First-principles data

Zn2SiMoO7 [#8], lattice fixed to that of Cd2SiMoO7 by HSE06 → calculated band gap 4.06 eV
PbSi [#221] by PBE → density of states within about 0.2 eV of the Fermi level 0.613 states/eV per atom, mean Fermi velocity 11.94 10⁵ m/s
PbSi5N8 [Pm] by MACE-MPA-0 (machine-learned potential) → volume 11.6 Å³ per atom
CsCl-type CdEr by LDA → density 9.624 g/cm³, mean distance to the nearest neighbour 3.153 Å, lattice constant a 3.641 Å, mean distance from the Er site to its 8 nearest neighbours 3.153 Å [experimental value: a = 3.685 Å (CsCl type, 298 K)]
cubic perovskite SnCaO3 [#221] by WC → volume 13.3 Å³ per atom [experimental value: volume = 10.97 Å³/atom (diffraction)]
CSi5 [P-6m2], +1% biaxial strain in the (0001) plane, other dimensions held by SevenNet-0 (machine-learned potential) → energy relative to the unstrained cell 1.891 meV/atom, mean in-plane stress, positive in tension 1.816 GPa
GaInS2, 2D slab by PBEsol → lowest optical phonon at the zone centre (negative if imaginary) 53.81 cm⁻¹
B1 NaH, (001)-plane biaxial strain: +1% by HSE06 → calculated band gap 4.78 eV
Ga3AlSbP3 [#160] by PBE → hole mass (harmonic mean over directions) 0.164 m_e
TiTaSi2 [#26], lattice fixed to that of ZrTiSi2 by r2SCAN (remark: doubtful) → density of states at the Fermi level 0.464 states/eV per atom
AlCo [#8] by PBEsol → lattice constant a 8.869 Å, lattice constant b 2.707 Å, lattice constant c 6.199 Å, density 6.046 g/cm³, mean distance to the nearest neighbour 2.427 Å, β of the conventional cell 107.9 ° [experimental value: AlCo (Pm-3m): density = 6.04 g/cm³ (given as specific gravity)]
WMoO6 [P21/m], +3% uniaxial strain along [001], other dimensions held by PBE → uniaxial stress, positive in tension 5.768 GPa